Compound	Symmetry	System	expt.	Theory	Remark	Result
tetragonal MgZr₂P₃Cl	P4/mmm	-	-	MACE-MPA-0 (machine-learned potential)	-	B0 92 GPa
FeSe	-	freestanding sheet	-	r2SCAN	doubtful	electronic density of states near the Fermi level (within about 0.2 eV) 0.658 states/eV per atom
WP2	I4/mmm	-	-	PBE	-	electronic density of states near the Fermi level (within about 0.2 eV) 0.517 states/eV per atom; mean carrier speed at the Fermi energy 7.167 10⁵ m/s
trigonal Se	P3221	+1% uniaxial strain along [0001]	-	MACE-MPA-0+D3(BJ) (machine-learned potential)	doubtful: it relaxed to a cell whose proportions differ from the given one's by over 8%	strain energy 0.268 meV per atom; applied uniaxial stress (σ > 0 for tension) 0.300 GPa
cubic FePt	Pm3̄m	-	FePt (P4/mmm): net moment 1.7 μB/atom	r2SCAN	not the ground state	magnetic moment per atom 1.8 μB per atom
rhombohedral ordered PbS₀.₅Se₀.₅	R3̄m	under biaxial strain of +3% in the (0001) plane	unstrained PbS0.5Se0.5 (alloy, Fm-3m): band gap 0.33 eV (300 K)	HSE06	-	calculated E_gap 0.4 eV
rhombohedral ordered GaSe₀.₅S₀.₅	R3m	[11̄00], [0001] shear strain component = +1.12%	-	PBE0@PBE	-	calculated E_gap 2.5 eV
tetragonal ZnGeSi₂N₄	I4̄	under 1.5 GPa pressure	-	PBEsol	-	relative change in volume ΔV/V0 -0.835 %